Crystal  Symmetry  Case  Theory  Remark  Result  experiment
Ba$_{2}$InSb$_{2}$F(2 1 1) surface  P4$_{2}$/mcm  -  r²SCAN+rVV10  -  E$_{surf}$ 0.58 J/m2  -
Na2Li2Zn3S5  R3m  -  DFT (r2SCAN)  -  net magnetization 0.00 μ_B/atom  -
Ta$_{2}$ReZn(3 3 1) surface  Fm-3m  -  DFT (PBEsol)  -  work function Φ 4.40 eV  -
PdTe2  Pa-3  (110) surface, slab: large  DFT (r2SCAN)  -  DFT-r2SCAN adsorption energy of atomic hydrogen 0.07 eV; r²SCAN adsorption energy of CO -0.77 eV; r²SCAN adsorption energy difference ΔE_H − ΔE_CO 0.84 eV  -
Ti$_{4}$SiB$_{6}$  P-6m2  -  DFT (r2SCAN)  -  bulk modulus B$_{0}$ 223 GPa  -
MgCdS$_{2}$  P2$_{1}$2$_{1}$2$_{1}$  -  r²SCAN+rVV10  -  theoretical density 3.41 g/cc; cohesive energy per atom 3.50 eV/atom  -
orthorhombic sodium tantalate  Pnma  -  hybrid DFT (HSE06)  -  calculated energy gap 4.17 eV  band gap = 4.1 eV (orthorhombic, direct)
BaRuO3  P63/mmc  -  DFT (r2SCAN)  -  maximum on-site magnetic moment 0.65 μB; μ_0M_s 0.00 T; energy of the lowest non-ferromagnetic order relative to the ferromagnetic state -19 meV per magnetic atom  BaRuO3 (3C cubic perovskite, Pm-3m): saturation moment per atom = 0.16 μB
AgTe  Pmmn  -  rev-vdW-DF2  -  formation enthalpy 0.00 eV/atom  -
Bi$_{6}$As$_{10}$O$_{23}$  P1  -  r²SCAN+rVV10  -  energy relative to competing phases 44 meV per atom  -
CuAl(2 1 0) surface  P2$_{1}$3  -  DFT (r2SCAN)  -  E$_{surf}$ 1.03 J/m2  -
Ta3SiC  Cmcm  -  DFT (r2SCAN)  -  G 134 GPa; E-modulus 343 GPa  -
BeGaSiN3  C222  (130) surface  DFT (r2SCAN)  may be polar  E$_{surf}$ 2.80 J/m2  -
ZrFe$_{6}$Sn$_{6}$  P6/mmm  -  DFT (r2SCAN)  -  net magnetization 0.00 μ_B/atom  -
Ba2(O2)(OH)2  P21/c  -  DFT (r2SCAN)  -  net magnetization 0.00 μ_B/atom  -
Ca2Y3Ge3  P63/mcm  (11-22) surface  DFT (PBEsol)  -  E$_{surf}$ 1.01 J/m2  -
MnGeO4  P4/m  -  r²SCAN, for its lowest face  -  surface energy 0.55 J/m2; ionisation potential (IP) of the facet 8.45 eV  -
L10 PtCd  -  -  DFT (r2SCAN)  -  net magnetization 0.00 μ_B/atom  -
ScVO3  Pnma  -  DFT (r2SCAN)  -  formation enthalpy -3.23 eV/atom  -
Cs2HfO3  Pnma  -  r²SCAN+rVV10  -  formation enthalpy -2.68 eV/atom  -
Ag2CdSn3Se2S6  R-3m  neutral Ag vacancy, Ag-rich  r²SCAN+rVV10  -  E$_{f}$ 1.08 eV  -
NbSn$_{3}$(1 1 1) surface  P4$_{2}$/mnm  -  DFT (r2SCAN)  on (111), next to Nb  dissociation barrier of adsorbed NH$_{3}$ (r2SCAN) 1.19 eV; NH$_{3}$ dissociation TS energy (r2SCAN) -0.01 eV; r2SCAN energy of NH$_{3}$ fragments coadsorbed on neighboring sites -0.84 eV  -
Ta$_{2}$Se  C2/m  -  DFT (r2SCAN)  -  cell volume per atom 20.6 Å^3/atom  Ta2Se (P4/nmm): volume = 18.67 Å³/atom (diffraction)
1T-vanadium disulfide  P-3m1  -  DFT (r2SCAN)  -  theoretical density 3.45 g/cc; cohesive energy per atom 4.54 eV/atom; DOS at the Fermi level 0.13 per eV per atom  -